First-principles data

Task: estimate the hybrid DFT (HSE06) result for orthorhombic O₈Sr₂Ti₃ (Cmmm).
Answer: calculated energy gap 3.01 eV

Q: What does HSE06+D3 give for IrPTe (Pbca)?
A: The calculated energy gap is 1.68 eV.

Task: estimate the TASK result for tetragonal As₄Cd₂SiSn (I4̄).
Answer: calculated energy gap 1.02 eV

As measured, Bi2O11Ti4 (monoclinic, C2/c) has an optical gap of 3.24 eV (powder, UV-Vis diffuse reflectance).
Task: estimate the hybrid DFT (HSE06) result for β-Bi₂O₁₁Ti₄.
Answer: calculated energy gap 3.53 eV

Measurements on TeZn (F-43m) find a band gap of 2.26 eV (298 K).
Task: estimate the hybrid DFT (HSE06) result for TeZn.
Answer: calculated energy gap 2.23 eV

Task: estimate the hybrid DFT (HSE06) result for monoclinic La₃O₆Rh (P2₁/c).
Answer: calculated energy gap 3.47 eV

Q: What does hybrid DFT (HSE06) give for orthorhombic F₇V₂ (Imma)?
A: The calculated energy gap is 2.72 eV.

Task: estimate the hybrid DFT (HSE06) result for CdWN2 (P63/mmc).
Answer: calculated energy gap 0.00 eV

Q: What does hybrid DFT (HSE06) give for rhombohedral GaO₄ScZn (R3m)?
A: The calculated energy gap is 4.21 eV.

Q: What does DFT (r2SCAN) give for orthorhombic MgNY₂ (Cmcm)?
A: The calculated energy gap is 0.00 eV.

When Ba3Lu4O9 (R3) is measured, the band gap is 5.64 eV (powder, diffuse reflectance).
Task: estimate the DD-RSH-CAM with spin-orbit coupling result for rhombohedral Ba₃Lu₄O₉ (R3).
Answer: calculated energy gap 6.26 eV

Task: estimate the G0W0 with spin-orbit coupling result for orthorhombic AlInO₂ (Pna2₁).
Answer: calculated energy gap 2.82 eV

Task: estimate the hybrid DFT (HSE06) result for HfPS (Immm).
Answer: calculated energy gap 0.00 eV

Q: What does DFT (r2SCAN) give for tetragonal HfIr₆Ti (P4/mmm)?
A: The calculated energy gap is 0.00 eV.

Task: estimate the HSE06+D3 result for trigonal S₇Sb₄Si (P3̄m1).
Answer: calculated energy gap 0.49 eV

Q: What does hybrid DFT (HSE06) give for monoclinic CsF₂Li (C2/c)?
A: The calculated energy gap is 8.72 eV.

Q: What does hybrid DFT (HSE06) give for rhombohedral AuS₂Sc (R3̄m)?
A: The calculated energy gap is 2.21 eV.

Measurements on Cd0.25Zn0.75S (alloy, P63mc) find a band gap of 3.2 eV (film, optical absorption).
Task: estimate the hybrid DFT (HSE06) result for tetragonal CdS₄Zn₃ (I4̄2m).
Answer: calculated energy gap 2.94 eV

Q: What does hybrid DFT (HSE06) give for K2CeAg2S4 (C2/m)?
A: The calculated energy gap is 1.40 eV.

When GeMg2 (Fm-3m) is measured, the band gap is 0.57 eV.
Q: What does evGW0 give for antifluorite GeMg₂ (Fm3̄m)?
A: The calculated energy gap is 0.77 eV.

Task: estimate the DD-RSH-CAM with spin-orbit coupling result for Y4O4S3 (Amm2).
Answer: calculated energy gap 3.58 eV

Task: estimate the hybrid DFT (HSE06) result for Cu2InBSe4 (I-4).
Answer: calculated energy gap 1.72 eV

Task: estimate the hybrid DFT (HSE06) result for orthorhombic BrO₄Pr₃ (Cmcm) (remark: 4f levels left out).
Answer: calculated energy gap 5.23 eV

Q: What does hybrid DFT (HSE06) give for cubic pyrochlore Ge₂O₇Sc₂?
A: The calculated energy gap is 5.60 eV.

Q: What does G0W0 with spin-orbit coupling give for cubic BeSe₄Zn₃ (P4̄3m)?
A: The calculated energy gap is 3.28 eV.

Q: What does DD-r²SCANH with spin-orbit coupling give for monoclinic CdCu₂SSiTe₃ (Cm)?
A: The calculated energy gap is 1.20 eV.

Task: estimate the r²SCANh result for monoclinic O₇Rb₂W₂ (P2₁/c).
Answer: calculated energy gap 3.81 eV

Task: estimate the DFT (r2SCAN) result for trigonal In₇Pb₂ (P3̄1m).
Answer: calculated energy gap 0.00 eV

Q: What does DFT (r2SCAN) give for orthorhombic GeHgN₂ (Pna2₁)?
A: The calculated energy gap is 0.38 eV.

Task: estimate the r²SCANh result for monoclinic GeO₈Ti₃ (P2/m).
Answer: calculated energy gap 2.92 eV

Task: estimate the DFT (r2SCAN) result for Ta4CN (C2/m).
Answer: calculated energy gap 0.00 eV

Task: estimate the hybrid DFT (HSE06) result for orthorhombic In₂O₆SnZn (Ibca).
Answer: calculated energy gap 2.70 eV